First-principles data

| crystal | space group | system | expt. | functional | remark | result |
|---|---|---|---|---|---|---|
| B2 CoGa | - | - | formation enthalpy = -71 kJ/mol (B2) | MS2 | doubtful: it includes the strain energy of another functional's geometry | formation energy -0.30 eV per atom |
| Rb2SBr3I3 | R3m | - | - | PW91 | - | hole mass (harmonic mean over directions) 0.846 m_e |
| In3PAs2 (11-20) | P3m1 | 8.6 Å thick film | bulk In3PAs2 (alloy, F-43m): band gap = 0.7 eV (0 K, transmission edge and photoluminescence) | GGA-PBE | - | computed smallest direct gap 0.929 eV |
| B2 CoAl | Pm-3m | neutral Co vacancy, 32-atom cell | - | GGA-PBE | - | spin polarisation near the Fermi level 2.05 %; largest spin moment on one atom 0.116 μB |
| CaZn3Cu2 | Cmmm | - | - | LDA | doubtful: it includes the strain energy of another functional's geometry | formation energy -0.22 eV per atom |
| rhombohedral Sb | R-3m | Ge substituting for Sb, 1 in 32 | - | rSCAN | doubtful: it includes the strain energy of another functional's geometry | substitution energy 0.28 eV |
| PbHfS3 (0 1 0) | Pnma | 5.7 Å thick film | - | GGA-PBE | - | mean distance to the nearest neighbour 2.472 Å; distance between the film's outermost nuclei 6.340 Å; shortest distance between two atoms 2.351 Å |
| Cu2ScGaO4 | P-3m1 | Sn(Sc) defect, 1/4 substitution | - | GGA-PBE | - | computed widest gap near the Fermi level 0.574 eV; computed gap between filled and empty levels 0.000 eV |
| half-Heusler GdPtBi | - | Sn(Bi) defect, 1/8 substitution | - | GGA-PBEsol | - | substitution energy -0.10 eV |
| In4SeS3 | Pm | N(Se) defect, 1/4 substitution | - | r2SCAN+D3(BJ)-ATM | - | substitution energy 3.12 eV |
| Ti2HgSn | Pmmm | (110) surface, 9.7 Å film | - | revPBE | - | work function 4.08 eV |
| ScBC | - | (11-20) thin film, t ≈ 7 Å, outermost Sc atoms replaced with Hf | - | GGA-PBEsol | - | mean distance to the nearest neighbour 1.899 Å; height between the outermost atoms 6.107 Å; distance from a replaced site to the nearest atom of the rest of the film 2.452 Å |